Computed values

Q: What does PET-OMAD-S (machine-learned potential) give for yttrium aluminum nitride (YAlN₂) (#166)?
A: The volume is 11.2 Å³/atom.

Task: estimate the PET-OMat-S (machine-learned potential) result for Pd₃Au₃Sn₂ intermetallic (#25) (P = 12 GPa).
Answer: volume 16.5 Å³/atom

Task: estimate the DFT (PBEsol) result for ordered Ga₀.₅Al₀.₅Sb (#115).
Answer: volume 29.7 Å³/atom

Q: What does PBE+D3(BJ) give for ScB7N8 (Cm) (+3% uniaxial strain along [010])?
A: The volume is 9.6 Å³/atom.

Task: estimate the GFN1-xTB (tight binding) result for ordered Si₁.₅Ge₀.₅C (#8) (P = 9 GPa).
Answer: volume 13.3 Å³/atom

Task: estimate the DFT (PBE) result for NaNiFeAs2 (I-4m2).
Answer: volume 17.6 Å³/atom

Experiment gives GaBO3 (R-3c) a volume of 8.53 Å³/atom (100 K, diffraction).
Task: estimate the r2SCAN+rVV10 result for calcite-type gallium orthoborate.
Answer: volume 8.5 Å³/atom

In experiments on LiCuO (I4/mmm), the volume is 11.50 Å³/atom (diffraction).
Task: estimate the DFT-LDA result for lithium copper oxide (LiCuO) (#63).
Answer: volume 11.9 Å³/atom

Q: What does DFT-LDA give for ordered W₀.₅Mo₀.₅N (#156) (P3m1 configuration, 12% heteroatomic pairs)?
A: The volume is 9.8 Å³/atom.

Measurements on unstrained AlSb (F-43m) find a volume of 28.86 Å³/atom (diffraction).
Q: What does PBE+D3(BJ) give for wurtzite aluminium antimonide (+0.75% (0001) biaxial strain)?
A: The volume is 29.6 Å³/atom.

Task: estimate the DFT (r2SCAN) result for Ti2ZrCN2 (I4/mmm).
Answer: volume 10.8 Å³/atom

Q: What does AM05 give for Al3InP4 (Amm2) (+0.75% uniaxial strain along [100])?
A: The volume is 22.0 Å³/atom.

Experimentally, unstrained ZrSi2 (Cmcm) has a volume of 16.71 Å³/atom (diffraction).
Q: What does PET-OMAD-S (machine-learned potential) give for zirconium disilicide (ZrSi₂) (#70) (-1.5% (001) biaxial strain)?
A: The volume is 15.9 Å³/atom.

Measurements on unstrained CdTe (F-43m) find a volume of 34.01 Å³/atom (diffraction).
Q: What does AM05 give for zinc-blende cadmium(II) telluride (uniaxial strain ∥ [001]: +1.2%)?
A: The volume is 34.8 Å³/atom.

In experiments on unstrained AlAs (F-43m), the volume is 22.67 Å³/atom (diffraction).
Q: What does GFN1-xTB (tight binding) give for wurtzite aluminium arsenide (#186) (+1% (0001) biaxial strain)?
A: The volume is 22.0 Å³/atom.

Q: What does rev-vdW-DF2 give for BiSb₃Se₃Te₃ (#160) (P = 6 GPa)?
A: The volume is 27.1 Å³/atom.

Task: estimate the DFT (r2SCAN) result for ordered Zr₀.₅Ti₀.₅O₂ (#11) (remark: doubtful: the cell's symmetry or starting geometry may have kept it from a lower structure).
Answer: volume 11.5 Å³/atom

Experimentally, unstrained Ge (Fd-3m) has a volume of 22.64 Å³/atom (298 K, diffraction).
Task: estimate the GFN1-xTB (tight binding) result for hexagonal-diamond Ge (P63/mmc) (+1% uniaxial strain along [11-20]).
Answer: volume 24.4 Å³/atom

Task: estimate the PET-OMat-S (machine-learned potential) result for sodium gallium sulfide (NaGaS₂) (#140).
Answer: volume 20.8 Å³/atom

Q: What does DFT (PBEsol) give for ordered Hg₀.₅Zn₀.₅S₀.₅Se₀.₅ (#156)?
A: The volume is 23.9 Å³/atom.

Task: estimate the SevenNet-l3i5 (machine-learned potential) result for MgZn2O3 (P3m1) (+0.75% biaxial strain in the (0001) plane).
Answer: volume 12.4 Å³/atom

Q: What does DFT (PBEsol) give for Pd₂Ni₂AuIn₅ intermetallic (#6) (+1% (001) biaxial strain)?
A: The volume is 18.4 Å³/atom.

Q: What does DFT-LDA give for ordered Sc₀.₂₅In₀.₅Ga₀.₂₅N (#8) (-0.5% (001) biaxial strain)?
A: The volume is 13.8 Å³/atom.

Q: What does DFT (r2SCAN) give for ordered Zr₀.₂₅Ti₀.₇₅Si (#6) (P = 8 GPa)?
A: The volume is 14.8 Å³/atom.